Calculated properties

When BaAu4Sn12 (Im-3, cubic) is calculated with a learned potential, at 300 K with vibrations, on a structure that the potential relaxed and DFT didn't, the vibrationally corrected equilibrium volume at room temperature (machine learning interatomic potential) is 25.80 Å3/atom.
When MgMnB4 (Cmmm, orthorhombic) is calculated with DFT (r2SCAN), the maximum on-site magnetic moment is 1.71 μ_B, the saturation magnetic polarisation J_s is 0.00 T, the magnitude of the spin polarization at the Fermi level is 0.0 % and the lowest energy among non-FM spin configurations, referenced to FM is -53 meV per magnetic atom.
When Na2Te4O9 (P-1, triclinic) is calculated with hybrid DFT (HSE06), the theoretical E_g is 4.26 eV.
We ran hybrid DFT (HSE06) on LiHf2N3 (Cmcm, orthorhombic) and found that its volume is 13.3 Å3/atom.
We ran DFT (r2SCAN) on LaSbS (I4/mmm) and found that its total magnetic moment per atom is 0.00 μ_B/atom.
We ran time-dependent r2SCAN on NbAl3B8 (P6/mmm) and found that its energy loss at the strongest EEL peak by time-dependent density functional theory is 23.2 eV.
When K4BeSb2 (R-3m, rhombohedral) is calculated with r2SCAN+rVV10, the volume is 39.7 Å3/atom.
We ran DFT (r2SCAN) on TiReSi (P-62m, hexagonal) and found that its calculated density is 10.17 g/cm^3, its formation energy ΔE_cp relative to the most competing phases is -223 meV per atom, its cohesion energy is 6.42 eV per atom and its Fermi-level density of states is 0.21 per eV per atom.
We ran DFT (r2SCAN) on CdCN2 (R3m) and found that its electron density-of-states effective mass is 0.61 mₑ, its electron effective mass in the lightest direction is 0.54 mₑ, its maximum directional electron effective mass is 0.82 mₑ, its energy of the next band above the CBM at the same k-point, relative to the CBM is 4.88 eV, its hole density-of-states effective mass is 2.71 mₑ and its effective hole mass m_h* along the direction of smallest mass is 1.37 mₑ.
When Li6MgO4 (P42/nmc) is calculated with hybrid DFT (HSE06), the theoretical E_g is 6.32 eV.
When Ti2O3F2 (Cm, monoclinic) is calculated with vdW-DF3-opt2, the total magnetic moment per atom is 0.00 μ_B/atom.
When LiMn2P2 (P-4m2, tetragonal) is calculated with DFT (r2SCAN), the ΔE_f is -0.48 eV per atom.
When Ba4Sb6Te9S4 (C2/m, monoclinic) is calculated with DFT (r2SCAN), the total magnetic moment per atom is 0.00 μ_B/atom.
When AlSiTe3 (P-31m, trigonal) (carriers: electrons) is calculated with HSE06 with spin-orbit coupling where it matters, the CBM effective mass is 0.49 mₑ.
When YI (R-3m, rhombohedral) is calculated with r2SCAN+rVV10 (remark: the magnetic order is undecided), the maximum on-site magnetic moment is 0.32 μ_B, the saturation magnetic polarisation J_s is 0.14 T, the magnitude of the spin polarization at the Fermi level is 74 % and the lowest energy among non-FM spin configurations, referenced to FM is 2 meV per magnetic atom.
When MgCuAs (Pnma) is calculated with DFT (r2SCAN), the volume is 16.2 Å3/atom. When MgCuAs (P4/nmm) is measured, the volume is 16.31 Å³/atom (diffraction).
We ran r2SCAN, of the electrons alone, at long wavelengths on NaLiSb2Te4 (R-3m) and found that its refractive index (RI) is 3.907 and its optical anisotropy Δn is 1.298.
We ran DFT (r2SCAN) on ZrAuAl (F-43m, cubic) and found that its total magnetic moment per atom is 0.00 μ_B/atom.
We ran rev-vdW-DF2 on Tl2SnP2S6 (P-3, trigonal) and found that its total magnetic moment per atom is 0.00 μ_B/atom.
When NaMgCl3 (R3c, rhombohedral) is calculated with DD-r2SCANH, the minimum direct energy gap less the fundamental gap with the dielectric-dependent hybrid DD-r²SCANH is 0.00 eV.
We ran PBEsol, harmonic on YAl2C2 (P-3m1, trigonal) (element: Y) and found that its lowest non-acoustic phonon frequency at Γ using the PBEsol functional (negative values denote imaginary modes) is 228 cm-1, its PBEsol maximum zone-center phonon frequency without the nonanalytic term is 600 cm-1, its PBEsol-calculated frequency of the lowest-lying cell-doubling phonon (negative for an unstable mode) is 133 cm-1, its PBEsol frequency of the most unstable phonon mode (negative, or 0 if no mode is unstable) is 0 cm-1, its maximum phonon frequency (PBEsol) is 632 cm-1 and its centroid of the PBEsol phonon density of states is 393 cm-1.
When MgPd2Sn2 (P-3m1) is calculated with DFT (r2SCAN), the phonon-limited resistivity at room temperature along the most conductive direction (r2SCAN) is 6.97 μΩ-cm, the resistivity ratio of the least conductive to the most conductive direction at the r2SCAN level is 1.86, the phonon-limited resistivity at 77 K from the Ziman formula (r2SCAN) is 1.89 μΩ-cm, the phonon-limited temperature coefficient of resistivity α (r2SCAN, 300 K) is 0.35 % per K, the τ_Drude(300 K) is 20.8 fs and the r2SCAN plasma frequency is 4.84 eV.
When La6CdPb (Fm-3m) is calculated with DFT (r2SCAN), the ΔE_f is -0.33 eV per atom.
We ran DFT (r2SCAN) on La2MgTiO6 (P21/m) and found that its ΔE_f is -3.55 eV per atom.